First-principles data

Crystal, Space group, Case, lab value, Functional, Remark, Result
L12 Pd3Fe, Pm-3m, -, -, MEAM (force field), -, average volume per atom 14.2 Å³ per atom
rhombohedral NiCu3, R-3m, +1% biaxial strain in the (0001) plane, -, DFT-PBE, doubtful, (0001) out-of-plane strain -0.712 %
As4Se4BrClI2, -, "isolated sheet, +2.25% uniaxial strain along a shortest lattice vector", -, PET-OMAD-S+D3(BJ) (machine-learned potential), -, "total energy per atom referenced to zero strain 2.217 meV/atom; σ2D (uniaxial, tensile positive) 1.052 N/m"
tetragonal Ba2TiZrO6, P4/mmm, at 4.5 GPa, -, rigid-ion Morse (force field), -, average volume per atom 13.5 Å³ per atom
zinc-blende aluminium phosphide, -, +1.2% uniaxial strain along [110], "unstrained AlP (zincblende, F-43m): band gap 2.43 eV (300 K, indirect)", GW (G0W0 from PBE), -, computed band gap 2.29 eV
rhombohedral Mn2Co4GaSi, R-3m, -, -, DFT-PBE, -, magnetic moment per atom 1.13 μ_B/atom
B2 caesium chloride, -, -, volume 34.84 Å³/atom (diffraction), DFT (LDA), -, average volume per atom 31.1 Å³ per atom
hexagonal Mo3AgS3, P63/m, -, -, GFN1-xTB (tight binding), -, average volume per atom 18.2 Å³ per atom
monoclinic Sn5Ge3O8, Cm, at 1 GPa, -, rev-vdW-DF2, -, unit cell dimension a 4.892 Å; cell parameter along the b axis 4.665 Å; c 22.78 Å; volumetric mass density 6.003 g/cm³; average nearest-neighbour interatomic distance 2.030 Å; minimum first-shell coordination distance d_min of O 1.922 Å
alpha-quartz SiO2, P3221, -2.4% uniaxial strain along [0001], -, PBE+D3, -, total energy per atom referenced to zero strain 2.483 meV/atom; uniaxial stress (tension positive) -2.499 GPa
hexagonal HfOsSi, P-62m, -, -, revTPSS, doubtful: it includes the strain energy of another functional's geometry, enthalpy of formation -0.91 eV atom⁻¹
gamma-GaSe, R3m, +3% biaxial strain in the (0001) plane, "unstrained GaSe (γ, R3m): highest zone-centre phonon 307.4 cm⁻¹ (single crystal, 298 K, A1 mode, Raman scattering)", r2SCAN+D3(BJ)-ATM, without LO-TO splitting, highest optical phonon frequency at Γ 298 cm-1
tetragonal Na2MnGeS4, I-42m, -2.4% biaxial strain in the (110) plane, -, MACE-MPA-0 (machine-learned potential), -, total energy per atom referenced to zero strain 5.721 meV/atom; mean biaxial stress (tension positive) -1.814 GPa
tetragonal SnSi5, I-4m2, -3.6% uniaxial strain along [100], -, MACE-MPA-0 (machine-learned potential), -, total energy per atom referenced to zero strain 9.471 meV/atom; uniaxial stress (tension positive) -3.634 GPa
rhombohedral CuPbSTe, R3m, -, -, DFT (LDA), doubtful: it includes the strain energy of another functional's geometry, enthalpy of formation -0.09 eV atom⁻¹
cubic CsRbPtCl6, F-43m, at 4 GPa, -, DFT-PBE, -, average volume per atom 25.3 Å³ per atom